Simulation summary

orthorhombic TaTiSi2 [Cmmm, No. 65] was studied in DFT-PBEsol (remark: without LO-TO splitting), where its highest zone-center phonon equals 381 cm-1. rhombohedral B2NP [R3m, No. 160] was studied in DFT-PBEsol (remark: without LO-TO splitting), where its highest zone-center phonon equals 987 cm-1. trigonal CaMg2PBi [P3m1, No. 156] (+2.4% biaxial strain parallel to (11-20)) was studied in DFT-PBEsol (remark: without LO-TO splitting), where its highest zone-center phonon equals 280 cm-1. Within PBE+D3(BJ), AuI [P42/ncm] (+4.5% biaxial strain in the (001) plane) (remark: without LO-TO splitting) is found to have a highest zone-center phonon of 201 cm-1. tetragonal Ca2FeVO6 [P4/mmm, No. 123] was studied in PET-OMat-S (machine-learned potential) (remark: without LO-TO splitting), where its highest zone-center phonon equals 649 cm-1. Within MACE-MPA-0 (machine-learned potential), trigonal TiSiC2 [P3m1, No. 156] (remark: without LO-TO splitting) is found to have a highest zone-center phonon of 700 cm-1. ScN [P63mc] (on the lattice of InN) was studied in SevenNet-l3i5 (machine-learned potential) (remark: without LO-TO splitting), where its highest zone-center phonon equals 469 cm-1. As measured, ScN (Fm-3m) has a highest zone-centre phonon of 340.7 cm⁻¹ (film, spectroscopic ellipsometry). Mn3Co4 [R-3m] was studied in MEAM (force field) (remark: without LO-TO splitting), where its highest zone-center phonon equals 255 cm-1. orthorhombic MgZn2Se3 [Imm2, No. 44] was studied in SevenNet-l3i5 (machine-learned potential) (remark: without LO-TO splitting), where its highest zone-center phonon equals 275 cm-1. B11 TiAg [P4/nmm, No. 129] was studied in EAM (force field) (remark: without LO-TO splitting), where its highest zone-center phonon equals 258 cm-1. Within MACE-MPA-0 (machine-learned potential), rhombohedral RuIrSi4 [R-3m, No. 166] (remark: doubtful: it relaxed to a cell whose proportions differ from the given one's by over 8%; without LO-TO splitting) is found to have a highest zone-center phonon of 329 cm-1. Within PET-MAD-S 1.6+D3(BJ) (machine-learned potential), a 2D sheet of BiInBr6 (remark: without LO-TO splitting) is found to have a highest zone-center phonon of 202 cm-1. Within DFT-PBEsol, Sc2Ti2O7 [Fd-3m] (remark: without LO-TO splitting) is found to have a highest zone-center phonon of 817 cm-1. HgZnTe2 [P-4m2] (-4.5% uniaxial strain along [001]) was studied in DFT-PBEsol (remark: without LO-TO splitting), where its highest zone-center phonon equals 178 cm-1. Within PBE+D3(BJ)+U, tetragonal RbCd2AsS [I-4m2, No. 119] (remark: without LO-TO splitting) is found to have a highest zone-center phonon of 302 cm-1. Si2N2O [Cmc21] was studied in DFT-r2SCAN (remark: without LO-TO splitting), where its highest zone-center phonon equals 1082 cm-1. tetragonal Zr2Cd [I4/mmm, No. 139] was studied in PET-OMAD-S (machine-learned potential) (remark: without LO-TO splitting), where its highest zone-center phonon equals 167 cm-1. cubic MgIr2O4 [Fd-3m, No. 227] (+2% biaxial strain parallel to (001)) was studied in DFT-PBEsol (remark: without LO-TO splitting), where its highest zone-center phonon equals 558 cm-1. wurtzite mercuric sulfide [P6_3mc, No. 186] (-3.6% [11-20] uniaxial strain, lateral dimensions fixed) was studied in PET-MAD-S 1.6 (machine-learned potential) (remark: without LO-TO splitting), where its highest zone-center phonon equals 301 cm-1. In experiments on unstrained HgS (P3121), the highest zone-centre phonon is 342 cm⁻¹ (Raman and infrared spectroscopy). Within rigid-ion Morse (force field), rhombohedral BaAl2ZrO6 [R32, No. 155] (under 4 GPa pressure) (remark: without LO-TO splitting) is found to have a highest zone-center phonon of 891 cm-1. Within SevenNet-l3i5 (machine-learned potential), Cd2Mn2SeTe3 [P3m1] (remark: without LO-TO splitting) is found to have a highest zone-center phonon of 165 cm-1. Within PET-OMAD-S (machine-learned potential), KNbSe2 [P63/mmc] (-3% biaxial strain in the (0001) plane, other dimensions held) (remark: without LO-TO splitting) is found to have a highest zone-center phonon of 317 cm-1. rhombohedral ordered AlAs0.5P0.5 [R3m, No. 160] was studied in DFT-PBE (remark: without LO-TO splitting), where its highest zone-center phonon equals 408 cm-1. tetragonal Ca2ScTaO6 [P4/mmm, No. 123] was studied in MACE-MPA-0 (machine-learned potential) (remark: without LO-TO splitting), where its highest zone-center phonon equals 821 cm-1. Within DFT-PBEsol, tetragonal SbNbS4 [I-4, No. 82] (remark: without LO-TO splitting) is found to have a highest zone-center phonon of 398 cm-1. trigonal ordered GaP0.5As0.5 [P3m1, No. 156] was studied in DFT-PBE (remark: without LO-TO splitting), where its highest zone-center phonon equals 336 cm-1. rhombohedral PbHgTe2 [R-3m, No. 166] was studied in DFT-PBE (remark: without LO-TO splitting), where its highest zone-center phonon equals 100 cm-1. monoclinic BiSbTe3 [C2, No. 5] was studied in PET-OMAD-S (machine-learned potential) (remark: without LO-TO splitting), where its highest zone-center phonon equals 138 cm-1. Measurements on BiSbTe3 (alloy, R-3m) find a highest zone-centre phonon of 155.5 cm⁻¹ (Raman). InGaN2 [P3m1] (+2% biaxial strain in the (10-10) plane, other dimensions held) was studied in PET-OMat-S (machine-learned potential) (remark: without LO-TO splitting), where its highest zone-center phonon equals 585 cm-1. Within DFT-PBEsol, tetragonal WSi2 [I4/mmm] (+2% uniaxial strain along [001], other dimensions held) (remark: without LO-TO splitting) is found to have a highest zone-center phonon of 416 cm-1. When WSi2 (I4/mmm) is measured, the highest zone-centre phonon is 450 cm⁻¹ (film, Raman scattering). rhombohedral MgI2 (magnesium diiodide) [R-3m, No. 166] (-1.5% biaxial strain parallel to (0001)) was studied in PBEsol+D3(BJ) (remark: without LO-TO splitting), where its highest zone-center phonon equals 296 cm-1. Within DFT-PBEsol, orthorhombic Ge5Si [Imm2, No. 44] (+0.5% biaxial strain parallel to (001)) (remark: without LO-TO splitting) is found to have a highest zone-center phonon of 385 cm-1.